| Formula | Space group | System | Theory | Remark | Result | measured |
|---|---|---|---|---|---|---|
| trigonal Ba2(CN2)F2 | #164 | - | r²SCAN | - | magnetization M 0.00 μB/atom | - |
| monazite-type LaAsO4 | #14 | - | HSE06 | - | calculated energy band gap 6.35 eV | - |
| tetragonal strontium rhodium oxide (Sr2RhO4) | #139 | - | r²SCAN | the magnetic order is undecided | maximum local magnetic moment 0.59 μB; μ_0M_s 0.14 T; magnitude of the spin polarisation of the Fermi-level density of states 91 %; E(lowest non-FM order) − E(FM) 1 meV per magnetic atom | - |
| cubic Mg2Si | - | - | HSEsol | - | calculated energy band gap 0.50 eV | band gap = 0.77 eV (extrapolated to 0 K) |
| tetragonal cadmium gallium aluminum selenide (CdGaAlSe4) | #82 | - | HSE06 | - | formation energy per atom -0.85 eV atom⁻¹ | - |
| orthorhombic scandium indium sulfide (ScInS3) | #36 | - | derived from AMSET without the carriers' screening of phonons (r2SCAN's bands fitted to HSE06's, with spin-orbit coupling), and from the phonons' Boltzmann equation (r2SCAN+rVV10) | - | n-type zT_max at 600 K with κ_lat extrapolated from 300 K 0.23 | - |
| monoclinic Y2O2(O2) | #12 | temperature: 300 | Boltzmann equation in the hybrid HSE06 | - | direction-averaged lattice thermal conductivity κ_lat at 300 K from the HSE06 phonon BTE 16.94 W/(m·K); smallest eigenvalue of κ_lat (HSE06, phonon BTE, T = 300 K) 15.13 W/(m·K); ratio of maximum to minimum directional lattice thermal conductivity at 300 K from the Boltzmann transport equation with HSE06 1.18; mean relative phonon linewidth at 300 K (BTE, HSE06) 1.24 %; coherence fraction κC/κL at 300 K (HSE06, BTE) 1.16 % | - |
| tetragonal thulium silver sulfide (TmAgS2) | #109 | - | r2SCANh | - | density 6.66 g cm⁻³; decomposition energy ΔEd (compound minus competing phases) 16 meV/atom | - |